Simulation summary

Within r2SCAN+rVV10, La(HCO2)3 (R3m) is found to have a calculated band gap of 4.70 eV.

Within G0W0 with spin-orbit coupling, tetragonal spinel lithium zinc niobate (No. 95) is found to have a calculated band gap of 5.02 eV.

cubic potassium metaniobate was studied in r2SCAN, where its calculated band gap equals 1.94 eV.

Within HSE06, Hg2I2ClF (No. 8) is found to have a calculated band gap of 2.88 eV.

Mg3GaN3 (No. 160) was studied in HSE06, where its calculated band gap equals 2.47 eV.

LaTeCl (No. 129) was studied in r2SCAN+rVV10, where its calculated band gap equals 0.90 eV.

Rb2NaBiBr6 (Fm-3m) was studied in HSE06, where its calculated band gap equals 3.88 eV.

GaGeSe (No. 166) (start: r²SCAN) was studied in GW (G₀W₀@r2SCAN), where its calculated band gap equals 1.32 eV.

Within HSE06, BeInGaSe4 (I-4) is found to have a calculated band gap of 2.47 eV.

Within HSE06, YH2Se2Br (No. 11) is found to have a calculated band gap of 2.51 eV.

ZnAsP (No. 24) was studied in HSE06, where its calculated band gap equals 1.24 eV.

ordered TlI0.5Br0.5 (No. 225) was studied in HSE06, where its calculated band gap equals 2.33 eV.

ZnRe2O8 (zinc perrhenate) (No. 164) was studied in an optimally tuned hybrid with spin-orbit coupling, where its calculated band gap equals 6.84 eV.

ThCoP (P-6m2) was studied in r2SCAN, where its calculated band gap equals 0.00 eV.

KNbSiO5 (No. 76) was studied in r2SCAN, where its calculated band gap equals 3.79 eV.

Within G0W0 with spin-orbit coupling, GaAsP2O8 (No. 15) is found to have a calculated band gap of 7.35 eV.

Within PBEsol, ZrBeB (No. 187) is found to have a calculated band gap of 0.00 eV.

Within HSE06, Sc2(CO3)F4 (Amm2) is found to have a calculated band gap of 6.66 eV.

rhombohedral perovskite caesium germanium iodide (start: r²SCAN) was studied in GW (G₀W₀@r2SCAN), where its calculated band gap equals 1.43 eV. Experiment gives CsGeI3 (R3m) a band gap of 1.6 eV.

CsHS (cesium bisulfide) (No. 87) was studied in HSE06, where its calculated band gap equals 4.56 eV.

CsPbF3 (caesium lead fluoride) (No. 160) was studied in r2SCAN+rVV10, where its calculated band gap equals 5.47 eV.

LiInGeTe4 (No. 7) was studied in HSE06, where its calculated band gap equals 1.57 eV.

Within HSE06, Ba2YNbO6 (Fm-3m) is found to have a calculated band gap of 4.55 eV. In the lab, it shows a band gap of 3.8 eV (powder, diffuse reflectance).

Within r2SCAN, K2CdGe2F12 (No. 81) is found to have a calculated band gap of 6.15 eV.